DFT results

Calculations on Pb₃HgBr₆ (space group P-3m1) with r2SCAN+rVV10 yield a formation energy of -0.89 eV atom⁻¹.

Calculations on Y2Co12Ni5 (space group R3m) with DFT-PBEsol yield a cell volume per atom of 12.1 Å³ per atom.

Calculations on Ni₂TiSn (space group Fm-3m) with DFT-PBEsol yield a cell volume per atom of 13.8 Å³ per atom. Experiment gives Ni2TiSn (Fm-3m) a volume of 14.11 Å³/atom (diffraction).

Calculations on FeRh₂BO₆ (space group Pnma) with r2SCAN+U yield a magnetic moment of 0.00 μB per atom.

Calculations on Tl₂Ca₂O₅ (space group Cmcm) (no spin) with DFT-r2SCAN yield a calculated E_g of 1.38 eV.

With HSEsol, we obtain for NaZnSb (space group P6₃/mmc) a cell volume per atom of 25.5 Å³ per atom. Experimentally, NaZnSb (P4/nmm) has a volume of 24.61 Å³/atom (diffraction).

Calculations on MnFeIrPt (space group P4mm) with DFT-PBE yield a formation energy of -0.24 eV atom⁻¹.

Calculations on Fe₃S₂Br₅ (space group Imm2) with r2SCAN+U+rVV10 yield a formation energy of -0.44 eV atom⁻¹.

With DFT-r2SCAN, we obtain for Na₂MoTcO₆ (space group P-1) a cell volume per atom of 11.2 Å³ per atom.

With r2SCAN+rVV10, we obtain for NaBiCu₂O₄ (space group P4/mmm) a B_0 of 114 GPa.

With DFT-r2SCAN, we obtain for Ba₉Pd (space group P2₁/m) a cell volume per atom of 59.9 Å³ per atom.

With DFT-r2SCAN, we obtain for Hf₆Rh₁₆Si₇ (space group Fm-3m) a cell volume per atom of 14.6 Å³ per atom.